{"formula": "KMgSb", "sg": "P4/nmm", "case": "-4.5% biaxial strain in the (001) plane, other dimensions held", "xc": "LDA", "mean distance to the nearest neighbour [Å]": 3.018, "shortest distance from K to its first shell of neighbours [Å]": 3.399, "longest distance from K to its first shell of neighbours [Å]": 3.663}
{"formula": "TaNb4C5", "sg": "C2/m", "xc": "PBEsol", "shortest distance from C to its first shell of neighbours [Å]": 2.207, "longest distance from C to its first shell of neighbours [Å]": 2.241}
{"formula": "CdZnO2 (cadmium zinc oxide)", "sg": "P3m1", "xc": "r²SCAN", "theoretical band gap [eV]": 0.25}
{"formula": "Ba2Bi2O5", "sg": "P21/c", "case": "-1.2% biaxial strain in the (001) plane", "xc": "PBE", "energy relative to the unstrained cell [meV/atom]": 2.027, "mean in-plane stress, positive in tension [GPa]": -1.204}
{"formula": "K2TaPO6", "sg": "Fm-3m", "xc": "PBEsol", "lowest optical phonon at the zone centre (negative if imaginary) [cm⁻¹]": 200.6, "mean electronic relative permittivity": 4.911, "long-wavelength refractive index (mean over directions)": 2.216, "birefringence (extraordinary less ordinary index)": 0.000}
{"formula": "SrPbAsBr", "sg": "Pmm2", "xc": "PBE+D3(BJ)", "remark": "doubtful", "mean electronic relative permittivity": 6.160, "long-wavelength refractive index (mean over directions)": 2.482}
{"formula": "TaIrTe4 (tantalum iridium telluride)", "case": "2D slab", "xc": "LDA", "work function [eV]": 4.76}
{"formula": "carobbiite (KF)", "case": "at 8 gigapascals", "xc": "r²SCAN", "remark": "doubtful", "hole mass (harmonic mean over directions) [m_e]": 2.386}
{"formula": "intermetallic MgY4ScRh2", "sg": "R-3m", "xc": "PBEsol", "density of states within about 0.2 eV of the Fermi level [states/eV per atom]": 0.910}
{"formula": "intermetallic RuNiCuAl", "sg": "P4mm", "case": "uniaxially strained by +1% along [001]", "xc": "r²SCAN", "density of states within about 0.2 eV of the Fermi level [states/eV per atom]": 0.933, "mean Fermi velocity [10⁵ m/s]": 2.734}
{"formula": "SnO2 (tin oxide)", "sg": "P42/nmc", "xc": "PBE", "remark": "doubtful", "volume [Å³ per atom]": 11.8, "expt.": "SnO2 (P42/mnm): volume 11.92 Å³/atom (diffraction)"}
{"formula": "InAlN2", "sg": "Pmn21", "xc": "MACE-MPA-0 (machine-learned potential)", "lowest optical phonon at the zone centre (negative if imaginary) [cm⁻¹]": 95.48}
{"formula": "Hf2MoN3 (hafnium molybdenum nitride)", "sg": "Immm", "case": "at 12 gigapascals", "xc": "PBEsol", "density of states within about 0.2 eV of the Fermi level [states/eV per atom]": 0.354}
{"formula": "TiNbGe2Si2", "sg": "F222", "case": "uniaxially strained by +1% along [010]", "xc": "PBE", "theoretical band gap [eV]": 0.00}
{"formula": "intermetallic RuAg", "sg": "P4/mmm", "case": "in the unit cell of RuIr", "xc": "PW91", "density of states within about 0.2 eV of the Fermi level [states/eV per atom]": 1.520, "mean Fermi velocity [10⁵ m/s]": 3.261}
{"formula": "In6P5As", "sg": "Pm", "xc": "PBEsol", "formation energy [eV per atom]": -0.20}
{"formula": "CsCl-type LaMg", "case": "(110) biaxial strain, ε = -0.5%", "xc": "PBEsol", "volume [Å³ per atom]": 30.7, "expt.": "unstrained LaMg (Pm-3m): volume 31.17 Å³/atom (diffraction)"}
{"formula": "hexagonal Ge2Sb2Te5", "sg": "P-3m1", "case": "uniaxially strained by +1% along [1-100]", "xc": "MS2", "theoretical band gap [eV]": 0.17, "expt.": "unstrained Ge2Sb2Te5 (hexagonal, P-3m1): optical gap 0.5 eV"}
{"formula": "intermetallic Mg7Ta", "sg": "Fm-3m", "case": "uniaxially strained by +3% along [001]", "xc": "EAM (force field)", "volume [Å³ per atom]": 22.1}
{"formula": "AlPb2VO6 (aluminum lead vanadium oxide)", "sg": "Amm2", "xc": "LDA", "formation energy [eV per atom]": -2.37}
{"formula": "Fe5Si3", "sg": "P63/mcm", "case": "-2% biaxial strain in the (0001) plane", "xc": "PBE", "strain normal to the (0001) plane [%]": 1.154}
{"formula": "KGaSiO4", "sg": "P63", "xc": "WC", "remark": "doubtful: it includes the strain energy of another functional's geometry", "formation energy [eV per atom]": -2.37}
{"formula": "perovskite BaSnO3", "case": "relaxed from Pm-3m", "xc": "PBEsol", "lattice constant a [Å]": 4.132, "density [g/cm³]": 7.154, "mean distance to the nearest neighbour [Å]": 2.237, "shortest distance from Sn to another atom [Å]": 2.066, "expt.": "a = 4.112 Å (cubic perovskite), density 7.24 g/cm³ (cubic, 298 K)"}
{"formula": "CsKSnCl6 (cesium potassium tin chloride)", "sg": "F-43m", "xc": "rev-vdW-DF2", "volume [Å³ per atom]": 29.7}
{"formula": "ZrTiSn2Te8", "sg": "P2/m", "case": "+1.6% biaxial strain in the (100) plane", "xc": "PBE+D3(BJ)", "lattice constant a [Å]": 7.217, "lattice constant b [Å]": 3.921, "lattice constant c [Å]": 12.70, "density [g/cm³]": 6.458, "mean distance to the nearest neighbour [Å]": 2.849, "shortest distance from Ti to its first shell of neighbours [Å]": 2.745}
{"formula": "CrMn3O8 (chromium manganese oxide)", "sg": "C2/m", "xc": "r²SCAN", "remark": "doubtful: it includes the strain energy of another functional's geometry", "formation energy [eV per atom]": -2.06}
{"formula": "Al5P4Sb", "sg": "Imm2", "xc": "GFN1-xTB (tight binding)", "volume [Å³ per atom]": 22.0}
{"formula": "MoC2 (molybdenum carbide)", "sg": "I4/mmm", "xc": "PBE", "remark": "without LO-TO splitting", "highest zone-center phonon [cm⁻¹]": 1307}
{"formula": "cubic SrTiO3", "xc": "vdW-DF-C09", "remark": "without LO-TO splitting", "highest zone-center phonon [cm⁻¹]": 545, "expt.": "highest zone-centre phonon 544 cm⁻¹ (cubic perovskite, single crystal, 300 K, infrared ellipsometry)"}
{"formula": "LuLaRu6Si4 (lutetium lanthanum ruthenium silicide)", "sg": "P6/mmm", "xc": "PBE", "remark": "doubtful", "density of states within about 0.4 eV of the Fermi level [states/eV per atom]": 0.843}
{"formula": "GaAlO3", "sg": "R3c", "xc": "HSE06", "theoretical smallest direct gap [eV]": 5.866, "expt.": "GaAlO3 (alloy, R-3c): band gap 6.45 eV (film, XPS energy-loss onset)"}
{"formula": "MoC (molybdenum carbide)", "sg": "P63/mmc", "case": "in the unit cell of MoN", "xc": "PBE", "density of states within about 0.2 eV of the Fermi level [states/eV per atom]": 0.336}